Simulation summary

Task: estimate the r²SCAN result for the (100) Cd2BeSeTe2 surface (space group #119) (film thickness 8.5 Å).
Answer: γ_surf 0.31 J/m²

Q: What does r2SCAN+SOC give for the (100) surface of YRhBi2 (space group P4/nmm) (6.8 Å film)?
A: The work function Φ is 3.99 eV.

Task: estimate the r²SCAN result for a neutral Ni-on-Ge antisite (next to 6 Ni and 3 Ta) in NiTaGe (space group #189) (27-site supercell).
Answer: average outward relaxation of the first-neighbor shell around the defect -0.071 Å and largest displacement magnitude among host-lattice atoms 0.220 Å

Task: estimate the r²SCAN result for CoMnGe (space group #157) (remark: doubtful: it relaxed to a cell whose proportions differ from the given one's by over 8%).
Answer: average DOS within approximately ±0.4 eV of the Fermi level 0.342 states/eV per atom, spin polarisation near the Fermi level -4.11 % and maximum spin magnetic moment on a single atom 3.638 μB
Experimentally, CoMnGe (hexagonal Ni2In-type, P63/mmc) has an ordered moment of 2.4 μB (for Mn, NMR).